Computed values

crystal  space group  system  measured  method  remark  result
GeBiSbS4  I-4m2  -  -  SevenNet-0 (machine-learned potential)  -  volume 25 Å³/atom
lanthanum aluminum oxide (La5AlO9)  P3m1  -  -  SevenNet-l3i5 (machine-learned potential)  without LO-TO splitting  top optical phonon 708 cm-1
Hf-Au compound HfAu2  I4/mmm  -  -  PBE  -  density of states within about 0.2 eV of the Fermi level 0.476 states/eV per atom; mean Fermi velocity 2.938 10⁵ m/s
Ge3NbO8  P-4m2  -  -  MACE-MPA-0 (machine-learned potential)  -  volume 11 Å³/atom
ZnGeBr6  -  freestanding sheet  -  PBE  -  electron affinity 5.5 eV
magnesium zinc oxide (MgZnO2)  P3m1  -  -  PBEsol  -  energy of formation -2.1 eV/atom
β-Mn2V2O7  C2/m  -2.4% uniaxial strain along [010]  -  MACE-MPA-0 (machine-learned potential)  -  energy relative to the unstrained cell 2.112 meV/atom; uniaxial stress, positive in tension -2.050 GPa
copper cobalt indium fluoride (Cu2CoInF7)  Imma  -  -  PBE+U  -  volume 14 Å³/atom
half-Heusler NbRuSb  F-43m  -  -  PBE  -  volume 20 Å³/atom
yttrium indium nitride (YIn5N6)  P-3m1  -  -  PET-OMat-S+D3(BJ) (machine-learned potential)  -  shear modulus (Hill average) 92.15 GPa; Young's modulus (Hill average) 230.9 GPa; elastic constant C11 298.2 GPa; elastic constant C12 96.90 GPa; elastic constant C13 79.51 GPa; elastic constant C33 294.0 GPa
hafnium platinum sulfide (HfPtS4)  P2/m  +3% biaxial strain in the (100) plane  -  HSE06@PBE  -  calculated band gap 1.3 eV
In2TeSe  R3m  -1.5% biaxial strain in the (0001) plane  -  PBE+D3(BJ)  -  volume 31 Å³/atom
B2 CoAl  Pm-3m  -  -  revPBE  doubtful  mean Fermi velocity 2.894 10⁵ m/s
rutile MgF2  -  at 5 GPa  MgF2 (P42/mnm) at ambient pressure: volume 10.73 Å³/atom (diffraction)  PET-MAD-S 1.6 (machine-learned potential)  -  volume 10 Å³/atom
ZnAl2O4 spinel  Fd-3m  -  a = 8.086 Å (spinel, X-ray diffraction), density 4.55 g/cm³ (gahnite)  r²SCAN  -  lattice constant a 8.081 Å; density 4.616 g/cm³; mean distance to the nearest neighbour 1.917 Å
SnTeO4  Cmmm  -  -  SevenNet-0 (machine-learned potential)  -  energy of formation -1.3 eV/atom
Ag-Cu-Mg compound AgCuMg2  P4/mmm  -  -  PBE  without LO-TO splitting  top optical phonon 260 cm-1
aluminum chloride (AlCl3)  -  freestanding sheet, +1% biaxial strain in its plane  -  r²SCAN  -  ionization energy 8.4 eV
lithium fluoride (LiF)  -  at 10 GPa  LiF (Fm-3m) at ambient pressure: volume 8.17 Å³/atom (diffraction)  r²SCAN  -  volume 7 Å³/atom
VSn3S8  -  sheet  -  WC  -  net moment 0.1 μB/atom
γ-Si3N4  Fd-3m  -  band gap 5.05 eV (γ, spinel)  revPBE+D3(BJ)  -  calculated band gap 3.5 eV
bct Sn  I4/mmm  +2.4% biaxial strain in the (110) plane, other dimensions held  unstrained Sn (α (gray tin), Fd-3m): band gap 0.0 eV (zero-gap)  r²SCAN  -  calculated band gap 0.0 eV
tungsten chromium carbide (WCr22C6)  Fm-3m  -  -  PBE  -  largest spin moment on one atom 0.000 μB
A15 Ta3Sn  -  +2.4% biaxial strain in the (001) plane  -  MACE-MPA-0 (machine-learned potential)  -  energy relative to the unstrained cell 20.26 meV/atom; mean in-plane stress, positive in tension 7.036 GPa
molybdenum manganese silicide (Mo2MnSi)  Fm-3m  -  -  MACE-MPA-0 (machine-learned potential)  not the ground state; without LO-TO splitting  top optical phonon 280 cm-1
In4Se3S  -  freestanding sheet, +1.6% biaxial strain in its plane  -  PBEsol  doubtful  electron affinity 4.7 eV
lead silicide (PbSi9)  R3m  at 6 GPa  -  r²SCAN  -  volume 20 Å³/atom
gallium scandium oxide (GaScO3)  R32  -  -  PBEsol  -  lowest optical phonon at the zone centre (negative if imaginary) 170.8 cm⁻¹; mean electronic relative permittivity 4.646; long-wavelength refractive index (mean over directions) 2.155; birefringence (extraordinary less ordinary index) -0.075
Hf-Zr compound HfZr3  Pmmm  -  -  PET-OMat-S (machine-learned potential)  -  lowest optical phonon at the zone centre (negative if imaginary) 66.67 cm⁻¹
MoRe3S4Te4  R3m  +3% biaxial strain in the (0001) plane  -  SevenNet-l3i5 (machine-learned potential)  -  energy relative to the unstrained cell 8.222 meV/atom; mean in-plane stress, positive in tension 1.939 GPa
tantalum indium aluminum carbide (Ta4InAlC2)  P-6m2  -  -  PET-OMat-S (machine-learned potential)  -  energy of formation -0.5 eV/atom
Sr3PCl3  Pm-3m  -  -  PBEsol  -  hole mass (harmonic mean over directions) 0.394 m_e